compound & space group & case & theory & result & observed \\
\hline
InN$_2$Sc$_3$ & P6$_3$/mmc, hexagonal & - & phonons alone in r2SCAN, at 300 K & mean free path of electrons at 300 K in r2SCAN, with any correction for spin-orbit coupling 9.6 nm; phonon-limited resistivity at 300 K 17.75 μΩ cm & - \\
IrGa2Si2 & C2/m & - & DFT (r2SCAN) & volume 15.8 Å³ per atom & - \\
Au$_4$Ga$_7$Y$_3$ (123) surface & Immm, orthorhombic & - & DFT (r2SCAN) & work function 4.02 eV & - \\
AlGa$_2$N$_3$ & Imm2, orthorhombic & - & hybrid DFT (HSE06) & theoretical band gap 3.83 eV & AlGa2N3 (alloy, P63mc): band gap = 4.09 eV (film, photoluminescence peak) \\
K4MnBr6 & R-3c & - & hybrid DFT (HSE06) & theoretical band gap 4.69 eV & - \\
Bi$_4$Ce$_2$Zn & P-4m2, tetragonal & - & DFT (r2SCAN) & volume 30.1 Å³ per atom & - \\
Mn$_3$Ni$_2$O$_8$ & C2/m, monoclinic & - & hybrid DFT (HSE06) & theoretical least direct gap 3.27 eV; density 5.29 g/cm³; energy above competing phases 19 meV/atom & - \\
Hf$_3$O$_8$Sn & P2, monoclinic & - & hybrid DFT (HSE06) & theoretical band gap 5.51 eV & - \\
CaIn$_2$Ni (170) surface & Cmcm, orthorhombic & without spin polarization & DFT (r2SCAN) & surface energy 0.85 J/m² & - \\
C$_2$Nb$_3$ & P-3m1, trigonal & - & r2SCAN+rVV10 & formation energy -0.60 eV per atom & - \\
HfNTa$_2$ & P4/nmm, tetragonal & - & DFT (r2SCAN) & formation energy -0.91 eV per atom & - \\
GeSeTe & P2$_1$/c, monoclinic & - & r2SCAN+D4 & lattice thermal conductivity in r2SCAN with dispersion forces at 300 K in the best direction 1.1 W/(m K) & - \\